Computed values

| crystal | space group | case | method | remark | static permittivity | experiment |
|---|---|---|---|---|---|---|
| CaZn4Se5 | I-4m2 | - | r2SCAN | - | 9.5 | - |
| ordered Mg$_{0.5}$Zn$_{0.5}$S$_{0.5}$Se$_{0.5}$ | R3m, rhombohedral | - | r2SCAN | - | 7.9 | - |
| F6 In1 Sb1 | C2/m, monoclinic | - | PBEsol | - | 9.2 | - |
| magnesium gallium oxide MgGa$_{2}$O$_{4}$ | Cmcm, orthorhombic | - | PBEsol | - | 35.1 | MgGa2O4 (alloy, Fd-3m): static permittivity 9.4 (microwave Hakki-Coleman resonator) |
| Cs5CuSb2 | R-3m | - | PBEsol | doubtful | 16.1 | - |
| strontium beryllium phosphide SrBe$_{2}$P$_{2}$ | P$\bar{3}$m1, trigonal | - | PBEsol | doubtful | 16.0 | - |
| Ga1 Ge1 Na1 S3 Se1 | P1, triclinic | - | PBEsol | - | 8.5 | - |
| ramsdellite-type TiO$_{2}$ | - | - | PBEsol | - | 63.7 | TiO2 (rutile, P42/mnm): static permittivity 173 (single crystal, along the principal crystal axis) |
| CsCuC2 | P42/mmc | - | PBEsol | - | 7.3 | - |
| diamond (C) | - | uniaxial strain ε = -2.4% along [111] | PBEsol | - | 5.8 | unstrained C (diamond, Fd-3m): static permittivity 5.5 (298 K) |
| Rb3ReO4 | I-42m | on the lattice of Cs3ReO4 | r2SCAN | - | 14.8 | - |
| strontium scandium niobium oxide Sr$_{2}$ScNbO$_{6}$ | R$\bar{3}$, rhombohedral | - | r²SCAN+D3(BJ)-ATM | - | 47.2 | - |
| cesium calcium thorium selenide Cs$_{2}$CaThSe$_{4}$ | P2/m, monoclinic | - | r2SCAN | - | 10.7 | - |
| scandium indium gallium nitride Sc$_{3}$In$_{2}$GaN$_{6}$ | P3m1, trigonal | - | PBEsol | doubtful | 13.3 | - |
| cotunnite HfO$_{2}$ | - | uniaxial strain ε = -2% along [010] | PBEsol | - | 24.9 | unstrained HfO2 (phase not stated): static permittivity 21 (approximate value) |
| MgZnCdSnSe4 | I-4 | - | PBEsol | - | 12.3 | - |